First-principles data

## orthorhombic MoNb [Cmmm, orthorhombic], (100)-oriented surface, 12.9 Å film
PBE results
E_vac − E_F: 3.71 eV

## HfSn₂, thin film exposing the (0001) face, about 13 Å thick, with Pb for the outermost Sn
PBEsol results
near-Fermi-level density of states (DOS, window half-width ≈ 0.2 eV): 0.698 states/eV per atom

## monoclinic Al₃GaN₄ [Pm, monoclinic]
PBEsol results
lattice parameter a: 5.043 angstrom
cell length b: 3.130 angstrom
lattice constant c: 5.417 angstrom

## rhombohedral GaInO₄Zn [R3m, rhombohedral], (112̄0)-oriented surface, 4.9 Å film
HSE06+D3(BJ) results
remark: doubtful: the cells may differ in a second way, such as a distortion that only some of them made, so their differences needn't come from the stated change
ionization potential: 6.75 eV

## TaW [Cmmm], (010) surface, 18.5 Å film
PBE results
near-Fermi-level density of states (DOS, window half-width ≈ 0.2 eV): 0.836 states/eV per atom

## cubic RuTi [Pm3̄m, cubic]
PBEsol results
remark: doubtful: it includes the strain energy of another functional's geometry
formation energy from the elements: -0.73 eV per atom
measured: formation enthalpy -154 kJ/mol (calorimetry)

## rhombohedral BaPbSSe [R3m, rhombohedral], neutral selenium vacancy, 28-atom cell
PBEsol results
calculated largest eigenvalue gap in the neighborhood of the Fermi level: 0.994 eV
calculated energy gap between occupied and unoccupied states: 0.994 eV

## CoFe, thin film exposing the (110) face, about 8 Å thick, with Al for the outermost Co
PBE results
magnetic moment: 1.54 μ_B/atom

## rhombohedral O₈S₂V [R3, rhombohedral], fluorine substitutional on oxygen (site 8 of 8), 1 in 24
r2SCAN results
calculated largest eigenvalue gap in the neighborhood of the Fermi level: 0.868 eV
calculated energy gap between occupied and unoccupied states: 0.213 eV

## orthorhombic AsIn₃P₂ [Pmm2, orthorhombic], tin substitutional on phosphorus (site 3 of 3), 1 in 8
r2SCAN results
remark: doubtful: the moment doesn't fit the electron count, so bands are partly filled on this k-mesh
calculated energy gap between occupied and unoccupied states: 0.000 eV

## tetragonal CoNiSi₄ [P4/nmm, tetragonal], (100)-oriented surface, 7.5 Å film
PET-OMat-S (machine-learned potential) results
γ_surf: 1.46 J m-2

## orthorhombic Al₁₂MoTaWZr [Pmm2, orthorhombic]
PBE results
remark: doubtful: it includes the strain energy of another functional's geometry
E_mix (ref. Ta₂WMoAl₁₂ and Zr₂WMoAl₁₂, both Pmmm): -6.093 meV per atom

## Y2ZnSe4 [Fd-3m]
PBEsol results
lattice parameter a: 11.34 angstrom

## Te5Se [C2], (100) surface, 17.5 Å film
PW91 results
remark: doubtful: it includes the strain energy of another functional's geometry
γ_surf: 0.42 J m-2

## cubic HfO₄Si [F4̄3m, cubic]
PBE results
calculated smallest direct gap: 4.800 eV

## GaAlPSb [R3m], neutral Ga-on-Al antisite, 28-atom cell
PBE results
mean radial displacement of the defect's first coordination shell (positive outward): -0.003 angstrom
maximum change in position of a host atom: 0.019 angstrom

## rhombohedral GeTe, (112̄0)-oriented surface, 6.2 Å film
PBEsol results
E_vac − E_CBM: 4.37 eV
measured: GeTe (R3m): electron affinity 4.2 eV (2e+20 carriers per cm³, from Al-Al2O3-GeTe junction, tunnelling)

## ilmenite O₃SnZn, (0001)-oriented surface, 18.7 Å film
PBEsol results
E_vac − E_CBM: 5.18 eV

## tetragonal GeLi₂PbS₄ [I4̄2m, tetragonal], silicon substitutional on germanium, 1 in 4
r2SCAN results
lattice parameter a: 6.503 angstrom
lattice constant c: 7.847 angstrom
average distance from the dopant site to its 4 nearest neighbors: 2.133 angstrom
ΔV_atom/V_atom: -0.737 %

## CdHgTe2 [R3m]
PBE results
mean atomic volume: 36.6 Å^3/atom

## In2PAs [R3m], (11-20) surface, 4.3 Å film
PBE results
γ_surf: 0.40 J m-2

## trigonal S₂Se₃Te₃Ti₄ [P3m1, trigonal]
PBE+D3(BJ) results
lattice parameter a: 3.481 angstrom
lattice constant c: 25.51 angstrom

## orthorhombic Al₅NP₄ [Imm2, orthorhombic], (100)-oriented surface, 7.5 Å film
HSE06@PBE results
calculated energy gap: 2.26 eV

## orthorhombic IIn [Cmcm, orthorhombic], 2D sheet, 2 layers
HSE06@PBE results
ionization potential: 5.10 eV

## monoclinic GeN₈Si₂Sn₃ [Pm, monoclinic], neutral nitrogen vacancy (site 3 of 8), 28-atom cell, from the pure elements
PBE results
E_f: 1.89 eV

## tetragonal CdTe₅Zn₄ [I4̄m2, tetragonal], (100)-oriented surface, 4.4 Å film
PBEsol results
remark: doubtful: it includes the strain energy of another functional's geometry
γ_surf: 0.26 J m-2

## Cl₃Ti, 2D sheet
SCAN results
ionization potential: 5.77 eV

## GeSSb₂Te₃, 2D sheet
revTPSS results
remark: doubtful
ionization potential: 4.92 eV

## rhombohedral BiSe₂Tl [R3̄m, rhombohedral], neutral antisite bismuth on the thallium sublattice, under +1.2% of biaxial strain in the (0001) plane (on the ordered crystal's own axes), 28-atom cell
PBEsol results
remark: doubtful
total spin magnetic moment of the cell: 0.163 μB
max. atomic spin moment m_s: 0.022 μB

## trigonal Al₂AsGaP₂ [P3m1, trigonal], (112̄0)-oriented surface, 5.9 Å film
HSE06@PBE results
calculated smallest direct gap: 1.264 eV

## arsenopyrite AsFeS, (010)-oriented surface, 8.4 Å film
LDA results
remark: doubtful
E_vac − E_F: 4.96 eV

## orthorhombic PdSn₄ [Ccce, orthorhombic], (001)-oriented surface, 12.8 Å film
PBEsol results
γ_surf: 0.80 J m-2